Within DFT-PBEsol, gamma-TiCu is found to have an average volume per atom of 13.9 A^3/atom. Experimentally, it has a volume of 14.22 Å³/atom (diffraction).
Within mBJ, La2YAl3O9 in Cmmm (+3% biaxial strain in the (001) plane) is found to have a theoretical Eg of 3.62 eV.
Within PBEsol0, Ga5P2As2Sb in I-4m2 is found to have a theoretical smallest valence-to-conduction band gap at the same k-point of 1.934 eV.
tin arsenide (SnAs) in Fm-3m (cell parameters taken from SnP) was studied in DFT-PBEsol, where its mean NN distance equals 2.758 Å and its average nearest-neighbor distance at the 6-coordinate As site equals 2.758 Å.